DFT results

Compound & Space group & Case & Theory & Remark & Result & experiment \\
\hline
monoclinic KO3Cl & P21/m & neutral K-site vacancy, 40-site supercell & PBEsol+D3 & - & calculated largest spacing between adjacent energy levels near the Fermi level 5.325 eV; calculated ε(lowest unoccupied) − ε(highest occupied) 0.000 eV & undoped KO3Cl (P21/m): band gap 8.0 eV (reflection and photoemission yield spectra) \\
AgCrSe2 & R3m & - & DFT (PBE) & - & magnetization M 0.8 μ_B/atom & saturation moment per atom 0.7 μB (hexagonal delafossite-type, polar R3m, single crystal, in a saturating field, pulsed-field magnetization) \\
Bi6SeS2Te6 & - & two-dimensional (2D) nanosheet & DFT (PBE) & doubtful: it includes the strain energy of another functional's geometry & mixing energy relative to isostructural Bi2SeTe2 and Bi2STe2 sheets 2.412 meV atom⁻¹ & - \\
Fe2Co3Ni3 & P4mm & - & DFT (PBEsol) & - & ΔHf 0.0 eV/atom & - \\
cubic ordered In0.75Ga0.25N & P-43m & - & PBE0 & - & calculated electronic band gap 1.5 eV & - \\
monoclinic CoNi4 & C2/m & - & PET-OMat-S (machine-learned potential) & - & frequency of the lowest Γ-point optical mode (negative values denote imaginary frequencies) 159.8 cm^-1 & - \\
YScN2 & P4/mmm & - & r²SCAN+rVV10 & - & harmonic mean of the directional hole effective masses 0.363 m₀ & - \\
Na2HCl & - & (11-20) film, about 7 Å thick ({110} on the underlying cubic axes), with I for the outermost Cl & DFT-LDA & - & ionization energy 5.5 eV & - \\
rhombohedral InAlO3 & R3c & - & optB88-vdW & doubtful: it includes the strain energy of another functional's geometry & ΔHf -2.5 eV/atom & - \\
B1 indium nitride & - & - & DFT (PBE) & - & cell parameter a 4.708 angstrom; ρ_calc 8.198 g/cm³; mean nearest-neighbour distance 2.354 angstrom; minimum atomic pair distance r_min 2.354 angstrom & InN (hexagonal, P63mc): density 6.89 g/cm³ \\
(001) tetragonal W2Mo surface & I4/mmm & film 18.9 angstroms in thickness & DFT-LDA & - & mean density of states in a window of roughly ±0.2 eV centred on EF 0.804 states/eV per atom & - \\
cubic Sn3PbSe4 & Pm-3m & - & DFT (PBEsol) & doubtful & arithmetic mean of the Voigt and Reuss shear moduli 30.45 GPa; Young's modulus (Voigt–Reuss–Hill average) 77.57 GPa; polycrystalline Poisson's ratio ν (Hill average) 0.274; aggregate compressional wave velocity VP 3.788 km/s; aggregate shear-wave velocity VS 2.115 km/s; Debye temperature derived from elastic moduli 234.2 K & - \\